Calculated properties

At the GGA-PBEsol level, a MnP-type ruthenium monophosphide(100) slab (8.2-Å-thick slab) shows a density of states N(E) averaged over approximately EF ± 0.2 eV of 0.790 states/eV per atom.

According to PBE+D3(BJ), a two-dimensional structure of niobium dioxide (NbO2) (space group P63/mmc, #194) (4 ML) has a work function φ of 7.1 eV.

At the MACE-MPA-0 (machine-learned potential) level, SrCaPt6O8 (space group Pm-3, #200) shows a volume per atom of 13 A^3/atom.

At the GGA-PBE level, Sc3In2GaN6 (space group R3) shows a shear sound speed (polycrystalline) of 3.244 km/s and a Debye temperature from elastic constants of 444.3 K.

In the lab, SnSb2Te4 (R-3m) shows a formation enthalpy of -143.6 kJ/mol (298 K, EMF measurements). At the LDA level, SnSb2Te4 (space group R-3m, #166) shows a ΔHf of -0.2 eV/atom.

At the HSE level, a two-dimensional structure of SnGe3S5Se3 shows a calculated bandgap of 0.9 eV.

According to HSE06@PBE, Zr2GeSiO8 (space group I-4) has a calculated widest DOS gap near the Fermi level EF of 6.008 eV and a calculated E_gap (HOMO-LUMO) of 6.008 eV.

At the GGA-PBEsol level, the P_S defect in a sheet of MoSTe (8.33% P-doped) shows a calculated widest DOS gap near the Fermi level EF of 0.774 eV and a calculated E_gap (HOMO-LUMO) of 0.151 eV.

According to HSEsol, CdHgCa2S4 (space group P3m1) has a calculated widest DOS gap near the Fermi level EF of 1.648 eV and a calculated E_gap (HOMO-LUMO) of 1.648 eV.

According to r²SCAN+D3(BJ), a two-dimensional structure of SnHgSe2 (space group Cm, #8) (3 ML) has a calculated Eg (direct) of 1.194 eV.

According to GGA-PBEsol, the (100) surface of Cu2As (space group P4/nmm) (7.5 Å film) has a mean nearest-neighbor separation of 2.423 angstrom, a slab thickness between the outermost nuclei of 6.113 angstrom and a shortest interatomic distance of 2.390 angstrom.

According to GGA-PBEsol, the Pt_Ni defect in CoNi2Si6 (space group P-3m1, #164) (1 out of 8) has a density of states N(E) averaged over approximately EF ± 0.4 eV of 0.209 states/eV per atom.

At the GGA-PBEsol level, zirconium germanate (ZrGeO4) (space group F222, #22) shows a maximum zone-centre phonon frequency ω_max of the modelled cell of 823.2 1/cm.

At the LDA level, the Cd_Ga defect (site 2 of 3) in InGa3O6 (space group R3, #146) (1 out of 12) shows a lattice parameter a of 5.123 angstrom, a cell parameter along the c axis of 13.72 angstrom, a ⟨d⟩ from the doped site to its 6 NNs of 2.206 angstrom and a lattice volume change on a per-atom basis of 2.545 %.

As measured, BaFe2S3 (Cmcm) has a = 8.795, b = 11.244, c = 5.292 Å (powder XRD at room temperature, on the paper's own axes). According to GGA-PBE, BaFe2S3 (space group Cmcm, #63) (remark: doubtful) has a lattice parameter a of 8.752 angstrom, a b of 10.72 angstrom, a cell parameter along the c axis of 5.166 angstrom, a density of 4.731 g/cm^3, a mean nearest-neighbor separation of 2.344 angstrom and a shortest interatomic distance of 2.161 angstrom.

According to MACE-MPA-0 (machine-learned potential), the Hf_Nb defect in YNbB4 (space group Pmmm, #47) (1 out of 4) has an energy of substitution of -0.7 eV.

At the LDA level, a HfZr2N3(10-10) slab (space group P-3m1, #164) (11.1-Å-thick slab) shows a calculated bandgap of 0.0 eV.

At the r²SCAN level, TaNbC (space group P3m1, #156) shows a ΔHf of -0.7 eV/atom.

At the MACE-MPA-0+D3(BJ) (machine-learned potential) level, Zn4Sn4SbP7 (space group P1, #1) shows a volume per atom of 23 A^3/atom.

At the GGA-PBE level, RuPt2RhNi2 (space group C2, #5) (remark: doubtful: it includes the strain energy of another functional's geometry) shows a ΔHf of 0.0 eV/atom.

According to GGA-PBEsol, the Fe_W defect in NbWC (space group P3m1, #156) (1 out of 9) has an energy of substitution of 1.0 eV.

At the HSE level, the Pb_Sb defect (site 1 of 2) in a sheet of ScBiSb2Te6 (1 out of 4) shows a calculated widest DOS gap near the Fermi level EF of 1.163 eV and a calculated E_gap (HOMO-LUMO) of 0.000 eV.

According to r²SCAN+rVV10, a two-dimensional structure of BiSb5Se3Te6 (space group Cm, #8) (2 ML) has a mean nearest-neighbor separation of 2.980 angstrom, a height difference Δz between the highest and lowest atoms of 17.32 angstrom and a mean spacing of neighbouring layers of 10.20 angstrom.

At the PBE+D3(BJ) level, a sheet of tetradymite-type Sb2SeTe2 (space group R-3m) (3 layers) shows an ionization potential of 4.6 eV.